Simulation summary

Q: What does rev-vdW-DF2 give for zirconium pentatelluride (ZrTe5) in Cmcm, #63?
A: The V/N is 33.5 A^3/atom.

Task: estimate the r²SCAN result for half-Heusler LiMgP in F-43m.
Answer: V/N 18.0 A^3/atom

Task: estimate the r²SCAN result for Mg2GaSbO6 in R3.
Answer: V/N 10.4 A^3/atom

Q: What does r²SCAN give for MoZrO5 in C2/c, #15?
A: The V/N is 16.5 A^3/atom.

Q: What does r²SCAN+rVV10 give for Sn3Na4S8 in C2/c, #15?
A: The V/N is 23.9 A^3/atom.

Q: What does r²SCAN+U give for AlCrF6 in Fm-3m?
A: The V/N is 12.7 A^3/atom.

Task: estimate the r²SCAN+U result for BaTe2O6 in Cmcm, #63.
Answer: V/N 14.7 A^3/atom

Q: What does r²SCAN+U give for TlMnF4 in C2/c?
A: The V/N is 15.1 A^3/atom.

Task: estimate the r²SCAN result for AlGaZnS4 in I-4, #82.
Answer: V/N 20.9 A^3/atom

In experiments on CdS (F-43m), the volume is 24.81 Å³/atom (diffraction).
Task: estimate the HSE06 result for zinc-blende cadmium sulphide in F-43m, #216.
Answer: V/N 25.5 A^3/atom

Task: estimate the r²SCAN result for Ir2Cr2C in R-3m, #166.
Answer: V/N 11.4 A^3/atom

In the lab, PbSe (Fm-3m) shows a volume of 28.71 Å³/atom (diffraction).
Task: estimate the r²SCAN+rVV10 result for rock-salt lead selenide in Fm-3m, #225.
Answer: V/N 28.9 A^3/atom

Task: estimate the r²SCAN result for PdSrLi3 in P21/m, #11.
Answer: V/N 23.4 A^3/atom

Q: What does r²SCAN give for TiHf2N in Immm, #71?
A: The V/N is 16.2 A^3/atom.

Q: What does HSE06 give for V2GdO4 in Pnma, #62?
A: The V/N is 11.0 A^3/atom.

Q: What does HSE06 give for GaIn3O6 in R-3, #148?
A: The V/N is 12.2 A^3/atom.

Task: estimate the r²SCAN+rVV10 result for Hg2SiSe2S2 in C2, #5.
Answer: V/N 24.3 A^3/atom

Q: What does r²SCAN give for YZrGa3 in Cmcm?
A: The V/N is 20.1 A^3/atom.

Q: What does r²SCAN give for NbTi2Si in Cmcm, #63?
A: The V/N is 16.3 A^3/atom.

Q: What does r²SCAN+rVV10 give for TlSe-type GaInTe2?
A: The V/N is 29.8 A^3/atom.

Q: What does r²SCAN give for NiNa2Se2 in Cmc21, #36?
A: The V/N is 21.2 A^3/atom.

Q: What does r²SCAN+U give for RhNiPr2O6 in P21/c, #14?
A: The V/N is 12.2 A^3/atom.

Q: What does r²SCAN+rVV10 give for BaBS3 in P1, #1?
A: The V/N is 25.0 A^3/atom.

Task: estimate the r²SCAN result for Re2Ti in I4/mmm, #139.
Answer: V/N 14.9 A^3/atom